Calculations on the (010) surface of K2BC3N3 (Fdd2) (13.3 Å film) with SevenNet-0 (machine-learned potential) yield a surface energy σ of 0.1 J/m².
Calculations on an AsCdPPb(0 1 0) slab (Cc) (12.9 Å thick layer) with r2SCAN yield a surface energy σ of 0.5 J/m².
Calculations on P-site Ge in CsGaP (Immm) (site fraction 1/10) with LDA yield a N(E) within ~0.4 eV of EF of 0.263 states/eV per atom.
Calculations on a Co2NiY3(1 1 0) slab (P4/mmm) (4.7 Å thick layer) with PBEsol yield a surface energy σ of 1.1 J/m².
With OFR2, we obtain for Li2BaCd2SiGe (C2/m) a N(E) within ~0.4 eV of EF of 0.244 states/eV per atom.
Calculations on a neutral Sc-on-Y antisite in CScSeY (R3m) (calculated in a cell of 64 atoms) with GW (G0W0@r²SCAN) yield a calculated maximum bandgap in the neighbourhood of the Fermi energy of 0.684 eV and a calculated gap between the highest occupied and lowest unoccupied levels of 0.684 eV.
Calculations on B-site Ga in B6TaTi2 (P6/mmm) (site fraction 1/18) with r²SCAN+SOC yield a N(E) within ~0.4 eV of EF of 0.227 states/eV per atom.
Calculations on a LaOS(1 1 0) slab (Cmce) (5.4 Å thick layer) with PBEsol yield an EA of 1.9 eV.
With LDA, we obtain for a 2D form of Ga3In3STe5 (Cm) (1L nanosheet) (remark: doubtful) an EA of 4.2 eV.
With r2SCAN, we obtain for a neutral In-on-Bi antisite in BiInMg (Pnma) (calculated in a cell of 24 atoms) a N(E) within ~0.4 eV of EF of 0.306 states/eV per atom.
With r2SCAN, we obtain for a neutral missing Pd atom (site 1 of 4) in Ca2MnP3Pd7 (I-4m2) (26-atom simulation cell, with respect to the elemental phases) (remark: doubtful: it includes the strain energy of another functional's geometry) a formation energy E_f of 1.6 eV.
Calculations on a CdPb2S3(1 0 0) slab (Immm) (8.0 Å thick layer) with TPSS yield an EA of 3.1 eV.
With r²SCAN+SOC, we obtain for La3Pt3InSn2 (Amm2) an average volume per atom of 24 Å³ per atom.
Calculations on Al10As3P5Sb2 (Pm) with r²SCAN-L (remark: doubtful: it includes the strain energy of another functional's geometry) yield a formation enthalpy of -0.2 eV/atom.
With SevenNet-0+D3(BJ) (machine-learned potential), we obtain for Zn substituting for Ga (site 3 of 3) in InGa5P6 (Pmm2) (1 in 10) a ΔE_sub of 0.6 eV.
With r2SCAN, we obtain for a B2Ga2InP5(11-20) slab (R3m) (7.3 Å thick layer) an EA of 4.4 eV.
With HSE06+D3(BJ), we obtain for BiGa3Sb2Se6Te3 (P31m) a N(E) within ~0.4 eV of EF of 0.064 states/eV per atom.
Calculations on the (11-20) surface of MgCN2 (R-3m) (8.2 Å film) with PBEsol yield a surface energy σ of 0.7 J/m².
Calculations on a neutral missing Ti atom (site 2 of 3) in CoCu3Ti4 (I4mm) (calculated in a cell of 32 atoms) with r²SCAN+rVV10 yield a N(E) within ~0.4 eV of EF of 0.866 states/eV per atom.
With mBEEF, we obtain for Yb2GdIn3 (P-3m1) (remark: 4f moments left out) a N(E) within ~0.4 eV of EF of 0.506 states/eV per atom, a spin polarization near EF of -0.94 % and a max. atomic spin moment ms of 6.987 Bohr magnetons.
Calculations on the (010) surface of BaHOBr (Pnma) (10.8 Å film) with r2SCAN yield an EA of 1.1 eV.
With r2SCAN, we obtain for a neutral missing In atom (site 2 of 3) in AlIn5 (Cmmm) (In-rich limit, 36-atom supercell) (remark: doubtful: the cells may differ in a second way, such as a distortion that only some of them made, so their differences needn't come from the stated change) a formation energy E_f of -0.1 eV.
Calculations on a CoRuY2(1 1 0) slab (Fm-3m) (7.1 Å thick layer) with HSE06 (remark: doubtful: it includes the strain energy of another functional's geometry) yield a surface energy σ of 0.9 J/m².
With HSEsol, we obtain for chalcopyrite CuInSe2 (I-42d) a calculated maximum bandgap in the neighbourhood of the Fermi energy of 0.801 eV and a calculated gap between the highest occupied and lowest unoccupied levels of 0.801 eV. Experimentally, it has a band gap of 1.04 eV (chalcopyrite, single crystal, 300 K, spectroscopic ellipsometry).